Crystal	Space group	Method	Remark	Result	experiment
tetragonal Pt2Si	-	MACE-MPA-0 (a learned potential that was trained on PBE), at its own relaxed structure and not DFT's	in space group Fm-3m	average volume per atom 16 Å³ per atom	volume 15.49 Å³/atom (diffraction)
orthorhombic I	Cmce	SCAN	-	average volume per atom 43 Å³ per atom	volume 41.15 Å³/atom (100 K, diffraction)
rutile TiO2	P42/mnm	AM05	-	effective isotropic shear modulus μ 112 GPa; effective isotropic Young modulus Y 287 GPa; aggregate Poisson's ratio 0.284; C11 270 GPa; C12 186 GPa; C13 158 GPa	shear modulus 111 GPa (rutile), Young's modulus 290 GPa (rutile), Poisson's ratio 0.28 (296 K, purity 99.6%, sample density 4.01 g/cm3), C11 273 GPa (rutile, single crystal, 293 K), C12 175 GPa (single crystal, 300 K), C13 147 GPa (single crystal, 300 K)
EuGa2Se4	Fddd	hybrid DFT (HSE06)	-	formation energy from the elements -1.2 eV atom⁻¹	-
La3Te4	I-43d	DFT (r2SCAN)	-	formation energy from the elements -1.9 eV atom⁻¹	-
cubic pyrochlore Cd2Re2O7	-	hybrid DFT (HSE06)	-	a-axis length 10.212 Å	a = 10.223 Å (α-pyrochlore)
V2GeC	P63/mmc	rev-vdW-DF2	the same as without the splitting, since it is a metal in rev-vdW-DF2	highest Γ-point phonon frequency including LO-TO splitting 680 cm⁻¹	-
corundum-type Mg4Ta2O9	-	r2SCANh	-	highest Γ-point phonon frequency including LO-TO splitting 831 cm⁻¹	-
Ba2V4Te3O18	C2/c	hybrid DFT (HSE06)	-	calculated minimum direct band gap 4.36 eV	-
wurtzite ZnO	P63mc	DFT-PBE	of the electrons alone, at long wavelengths	refr. index 2.29; birefringence δ 0.0129	refractive index 2.029 (wurtzite, 300 K, one of two principal indices), size of the birefringence 0.016 (hexagonal, at 589 nm)
Ag7AsS6	P213	DFT (r2SCAN)	-	formation energy from the elements -0.1 eV atom⁻¹	formation enthalpy -201 kJ/mol (by electromotive force measurements)
CdCl2-type NiCl2	-	BLYP	it relaxed far from the starting structure	a-axis length 3.579 Å; unit cell dimension c 30.669 Å	a = 3.478, c = 17.41 Å
CsSbSe2	P21/c	revPBE	-	a-axis length 8.488 Å; b lattice parameter 10.595 Å; unit cell dimension c 7.667 Å; beta 103.12 °	-
α-Li2O	-	RPBE	-	B_0 73 GPa	bulk modulus 82 GPa (300 K, from elastic constants by inelastic neutron scattering)
Cu2CoSnS4	I-42m	PBE+U	-	local spin moment on Co 2.36 μ_B	-
alpha-Cd3P2	P42/nmc	BEEF-vdW	-	calculated E_g 0.0 eV	band gap 0.55 eV (bulk)
chalcopyrite ZnGeP2	-	DFT (LDA)	without LO-TO splitting	ω_max(Γ) 393 cm⁻¹	highest zone-centre phonon 399 cm⁻¹ (optical phonon spectroscopy)
BaHo2CuO5	Pnma	r2SCAN+D4	4f levels left out	calculated minimum direct band gap 1.59 eV	-
HoNiSb	F-43m	OFR2	-	average volume per atom 20 Å³ per atom	volume 20.74 Å³/atom (diffraction)
B2 FeAl	-	PBE+D3	-	local spin moment on Fe 0.70 μ_B	ordered moment 0 μB (for Fe)
BaMn2Sb2	I4/mmm	vdW-DF-cx	-	a-axis length 4.314 Å; unit cell dimension c 13.813 Å	a = 4.397, c = 14.33 Å (tetragonal ThCr2Si2-type, single crystal, 300 K, single-crystal XRD)
USi2	I41/amd	PBE+D3	-	a-axis length 3.857 Å; unit cell dimension c 14.022 Å	a = 3.922, c = 14.154 Å
FeB-type YNi	Pnma	DFT-PBEsol	-	average volume per atom 19 Å³ per atom	volume 20.34 Å³/atom (diffraction)
Pd	Fm-3m	AM05	-	v_L 4.75 km/s; S-wave velocity V_S 2.09 km/s; θ_D 286 K	longitudinal speed of sound 4540 m/s (fcc, 293 K), transverse speed of sound 1.958 km/s (298 K, quasi-isotropic), Debye temperature 274 K (fcc)
P2Se5	P21/c	revTPSS	-	average volume per atom 28 Å³ per atom	volume 26.97 Å³/atom (295 K, diffraction)
Na2CdGe2S6	Cc	B3LYP	-	calculated E_g 3.5 eV	-
RbSn2Br5	I4/mcm	PBE+D3	-	calculated E_g 2.3 eV	optical gap 3.08 eV (powder, 295 K, diffuse reflectance)
tetragonal Heusler Rh2FeSn	-	PBE+D3	-	average volume per atom 15 Å³ per atom	-
α-V2C	-	SCAN	-	formation energy from the elements -0.6 eV atom⁻¹	V2C (β, hexagonal, P63/mmc): formation enthalpy -147.4 kJ/mol (298 K)
marcasite FeTe2	-	DFT (LDA)	-	local spin moment on Fe 0.00 μ_B	-
K3SmAs2S8	C2/c	MS2	-	formation energy from the elements -1.0 eV atom⁻¹	-
CsMnBr3	P63/mmc	PBE0	in its own antiferromagnetic order	total magnetic moment per atom 0.0 μB/atom	-